* In4AlP4Sb (space group Imm2), at 4 GPa: DFT-PBEsol (remark: doubtful) extinction coefficient at 589 nm 0.470, refractive index at 193 nm 1.069
* MnAu5 (space group Cmmm): DFT-PBEsol lowest optical phonon at the zone centre (negative if imaginary) 64.19 cm⁻¹
* LiNaBi2S4 (space group P2/m): PET-MAD-S 1.6 (machine-learned potential) shear modulus (Hill average) 26.33 GPa, Young's modulus (Hill average) 65.94 GPa, Poisson's ratio (Hill average) 0.252, longitudinal speed of sound in a polycrystal 3.894 km/s, transverse speed of sound in a polycrystal 2.241 km/s, elastic Debye temperature 261.2 K
* SrPdBi2O6 (space group R3): WC mean electron effective mass 1.16 electron masses
* NiTa2Cl12 (space group P-1): DFT (LDA) net magnetic moment 0.13 μB per atom
* AgCu7 (space group P-6m2): SevenNet-0 (machine-learned potential) bulk modulus 111 GPa
* BaPbNCl (space group Pmm2): DFT (LDA) density of states within about 0.2 eV of the Fermi level 0.287 states/eV per atom, mean Fermi velocity 3.894 10⁵ m/s
* NbWB2 (space group P-1): RPA@r²SCAN energy relative to the Amm2 order 1.716 meV/atom
* Ca3V2O8 (space group C2/m): DFT-PBEsol volume 12.8 Å³ per atom
* In8Al2As8BiSb (space group Pm): DFT-PBEsol volume 28.7 Å³ per atom
* Zr3MoC4 (space group I4/mmm): hybrid DFT (HSE06) elastic constant C33 554.8 GPa, elastic constant C44 177.3 GPa, Poisson's ratio (Hill average) 0.206, longitudinal speed of sound in a polycrystal 8.566 km/s, transverse speed of sound in a polycrystal 5.214 km/s, elastic Debye temperature 748.1 K
* L10 CoPt (space group P4/mmm), +1.5% biaxial strain in the (001) plane: OFR2 volume 13.2 Å³ per atom [lab value: unstrained CoPt (P4/mmm): volume 13.34 Å³/atom (diffraction)]
* 6H-carborundum (space group P6_3mc): PET-OMAD-S (machine-learned potential) volume 10.3 Å³ per atom [lab value: volume 10.36 Å³/atom (6-layer polytype, diffraction)]
* ScRuZn5 (space group P4/mmm), +2.4% biaxial (001) strain at constant perpendicular cell length: DFT (LDA) theoretical band gap 0.00 eV
* YBO2Se (space group Cmc2_1), uniaxial strain ∥ [010]: -1.2%: AM05 volume 19.1 Å³ per atom
* C6H12S2 (space group P-1): HSE06+D3(BJ) theoretical smallest direct gap 3.412 eV
* Mn2HfMoO8 (space group Cmmm): HSE12s largest spin moment on one atom 3.633 μB
* TiTa6Nb2 (space group P-3m1): SCAN density of states within about 0.2 eV of the Fermi level 1.388 states/eV per atom
* Mg5HgS4Se2 (space group P3m1), -4.5% biaxial strain in the (11-20) plane: WC mean electron effective mass 0.19 electron masses
* MgAgCl3 (space group R-3): DFT (r2SCAN) mean electron effective mass 0.36 electron masses
* TiNbAl6 (space group Cmme), at 8 GPa: vdW-DF-cx density of states within about 0.4 eV of the Fermi level 0.298 states/eV per atom
* Fe2PtPd4Ni5 (space group Pm): LDA (VWN) net magnetic moment 0.88 μB per atom
* LiCd2GaTe4 (space group I-4): DFT-PBEsol volume 31.5 Å³ per atom
* InAl5P2Sb4 (space group Cm): hybrid DFT (HSE06) theoretical band gap 0.99 eV